Calculated properties

TiCuAu (space group I4mm)
functional: DFT-PBEsol
remark: without LO-TO splitting
highest zone-center phonon frequency: 260 cm⁻¹

4H-Ge (space group P63/mmc), +2.4% biaxial strain in the (11-20) plane
functional: Tersoff (force field)
remark: without LO-TO splitting
highest zone-center phonon frequency: 324 cm⁻¹
experiment: Ge (Fd-3m): highest zone-centre phonon 300 cm⁻¹ (at room temperature, by Raman spectroscopy, on intrinsic Ge)

hexagonal IrPdGe (space group P6₃mc, hexagonal)
functional: DFT-PBEsol
remark: without LO-TO splitting
highest zone-center phonon frequency: 245 cm⁻¹

tetragonal AgPtZr (space group I4mm, tetragonal)
functional: MACE-MPA-0 (machine-learned potential)
remark: without LO-TO splitting
highest zone-center phonon frequency: 185 cm⁻¹